HSE06+D3(BJ) predicts that NbVI6 (P-31m) has a calculated width of the largest electronic gap close to EF of 0.860 eV, a calculated electronic gap between occupied and empty levels of 0.860 eV and a maximum site-projected spin moment of 2.660 Bohr magnetons.
DFT-LDA gives a Ge substitutional on Al in AlSnO3 (P-31m, no. 162) (1 in 6) a calculated width of the largest electronic gap close to EF of 1.462 eV and a calculated electronic gap between occupied and empty levels of 0.000 eV.
PBE0 predicts that BaRuSbO6 (P312) has a calculated width of the largest electronic gap close to EF of 2.683 eV, a calculated electronic gap between occupied and empty levels of 2.683 eV and a maximum site-projected spin moment of 2.147 Bohr magnetons.
evGW@r²SCAN predicts that ZrTiGe2O8 (Cmm2, no. 35) has a calculated width of the largest electronic gap close to EF of 4.447 eV and a calculated electronic gap between occupied and empty levels of 4.447 eV.
HSE06 hybrid DFT gives a neutral Ba vacancy in α-BaCu2S2 (40-atom cell) (remark: doubtful: the run may have ended in a false, metastable or unconverged electronic or spin state) a calculated width of the largest electronic gap close to EF of 1.992 eV and a calculated electronic gap between occupied and empty levels of 0.000 eV. Measurements on undoped BaCu2S2 (α, Pnma) find a band gap of 2.3 eV.
HSE06+D3(BJ) predicts that InAlSe3 (Cmc21, no. 36) has a calculated width of the largest electronic gap close to EF of 2.001 eV and a calculated electronic gap between occupied and empty levels of 2.001 eV.
SCAN0 gives a neutral Ca-on-Sr antisite (site 1 of 2) in Sr2CaPbS4 (P2/m) (32-atom cell) a calculated width of the largest electronic gap close to EF of 4.077 eV and a calculated electronic gap between occupied and empty levels of 4.077 eV.
HSE06 hybrid DFT predicts that a F substitutional on O (next to 3 Na, 2 Ni and 1 Pb) in Na2NiPbO4 (P2/m, no. 10) (6.25% F) has a calculated width of the largest electronic gap close to EF of 0.874 eV, a calculated electronic gap between occupied and empty levels of 0.403 eV, a total spin moment per cell of 9 Bohr magnetons and a maximum site-projected spin moment of 1.748 Bohr magnetons.
r2SCAN meta-GGA gives a Ti substitutional on Cd in chalcopyrite cadmium germanium phosphide (I-42d, no. 122) (1 in 8) a calculated width of the largest electronic gap close to EF of 0.663 eV and a calculated electronic gap between occupied and empty levels of 0.663 eV. Experimentally, undoped CdGeP2 (I-42d) has a band gap of 1.8 eV (0 K).
WC gives a neutral Mg-on-Sc antisite (site 1 of 2) in MgSc2GeO6 (R3, no. 146) (40-atom cell) a calculated width of the largest electronic gap close to EF of 4.248 eV and a calculated electronic gap between occupied and empty levels of 0.000 eV.
HISS gives an O substitutional on S in Cs4SSe (R-3m, no. 166) (1 in 4) a calculated width of the largest electronic gap close to EF of 2.895 eV and a calculated electronic gap between occupied and empty levels of 2.895 eV.
mBJ predicts that Ge substituting for Mg in MgB4 (Pnma) (1 in 8) has a calculated width of the largest electronic gap close to EF of 0.233 eV and a calculated electronic gap between occupied and empty levels of 0.233 eV.
HSE06 hybrid DFT gives Ga3AlP3Sb (Pmm2, no. 25) a calculated width of the largest electronic gap close to EF of 1.434 eV and a calculated electronic gap between occupied and empty levels of 1.434 eV.
DD-r²SCANH predicts that a neutral Mg vacancy (site 2 of 2) in MgZnO2 (C222) (24-atom cell) (remark: doubtful) has a calculated width of the largest electronic gap close to EF of 2.616 eV. As measured, Mg0.5Zn0.5O (alloy) has a band gap of 4.5 eV (film).
r²SCAN50 predicts that NaSr3RuO6 (R-3c) (remark: not the ground state) has a calculated width of the largest electronic gap close to EF of 6.286 eV, a calculated electronic gap between occupied and empty levels of 6.286 eV and a maximum site-projected spin moment of 2.097 Bohr magnetons.
DFT (PBEsol) predicts that Cl substituting for S (site 1 of 4) in CsCr5S8 (C2/m) (6.25% Cl) (remark: not the ground state) has a calculated width of the largest electronic gap close to EF of 0.209 eV.
DFT (PBEsol) gives an As substitutional on S in Cs2SeS2 (Cmc21, no. 36) (1 in 12) a calculated width of the largest electronic gap close to EF of 0.437 eV and a calculated electronic gap between occupied and empty levels of 0.437 eV.
HSE06 hybrid DFT gives N substituting for O (site 1 of 4) in LiScAs2O7 (C2) (1 in 21) (remark: doubtful) a calculated width of the largest electronic gap close to EF of 2.959 eV.
revPBE0 gives a Bi substitutional on Ag in tetragonal silver gallium sulfide (12.5% Bi) a calculated width of the largest electronic gap close to EF of 1.317 eV and a calculated electronic gap between occupied and empty levels of 1.252 eV. In the lab, undoped AgGaS2 (I-42d) shows a band gap of 2.67 eV (powder, UV-visible diffuse reflectance).
HSE06 hybrid DFT gives a neutral Se-on-S antisite (next to 1 Cd and 3 Mg) in MgCd4S3Se2 (P1) (30-atom cell) a calculated width of the largest electronic gap close to EF of 1.849 eV and a calculated electronic gap between occupied and empty levels of 1.849 eV.
optB88-vdW predicts that a neutral O vacancy (site 1 of 2) in Sr2AlNbO6 (strontium aluminum niobate) (I4/m, no. 87) (40-atom cell) has a calculated width of the largest electronic gap close to EF of 2.599 eV and a calculated electronic gap between occupied and empty levels of 0.406 eV.
HSE06 hybrid DFT gives ZrSn3S4Se4 (C2/m, no. 12) a calculated width of the largest electronic gap close to EF of 0.799 eV and a calculated electronic gap between occupied and empty levels of 0.799 eV.
DD-PBE0 gives MgSc4ZnO8 (R3m) a calculated width of the largest electronic gap close to EF of 6.518 eV and a calculated electronic gap between occupied and empty levels of 6.518 eV.
MS0 gives a neutral Mg interstitial in Mg3Cd3S4Te2 (Cm) (36-atom cell) (remark: doubtful: a label or description may not fit the structure that was computed) a calculated width of the largest electronic gap close to EF of 0.487 eV and a calculated electronic gap between occupied and empty levels of 0.000 eV.
vdW-DF2 predicts that a N substitutional on S in KScS2 (R-3m, no. 166) (5.56% N) has a calculated width of the largest electronic gap close to EF of 1.894 eV and a calculated electronic gap between occupied and empty levels of 0.000 eV.
HSE06+D3(BJ) gives alpha-arsenic telluride (C2/m, no. 12) a calculated width of the largest electronic gap close to EF of 0.615 eV and a calculated electronic gap between occupied and empty levels of 0.615 eV. When it is measured, the band gap is 1.0 eV (298 K).
HSE06 hybrid DFT predicts that a neutral Ga vacancy (site 4 of 6) in InGa6Sb7 (P1) (28-atom cell) has a calculated width of the largest electronic gap close to EF of 0.467 eV and a calculated electronic gap between occupied and empty levels of 0.000 eV.
HLE16 predicts that Sr2LaTaO6 (P21/c, no. 14) has a calculated width of the largest electronic gap close to EF of 2.554 eV and a calculated electronic gap between occupied and empty levels of 2.554 eV.
HSE06 hybrid DFT predicts that an O substitutional on F (site 3 of 4) in CrF5 (chromium pentafluoride) (Pbcm, no. 57) (1 in 20) (remark: doubtful) has a calculated width of the largest electronic gap close to EF of 2.964 eV.
HSE06 hybrid DFT predicts that a neutral Cd vacancy in CsMg2Cd2As3 (P4mm, no. 99) (32-atom cell) has a calculated width of the largest electronic gap close to EF of 1.474 eV and a calculated electronic gap between occupied and empty levels of 0.000 eV.
r2SCAN meta-GGA gives LiMnPO4 (lithium manganese phosphate) (Cmcm, no. 63) (remark: not the ground state) a calculated width of the largest electronic gap close to EF of 2.350 eV and a calculated electronic gap between occupied and empty levels of 2.350 eV.
HSE06 hybrid DFT predicts that Cd4Zn3S7 (Imm2, no. 44) has a calculated width of the largest electronic gap close to EF of 2.420 eV and a calculated electronic gap between occupied and empty levels of 2.420 eV.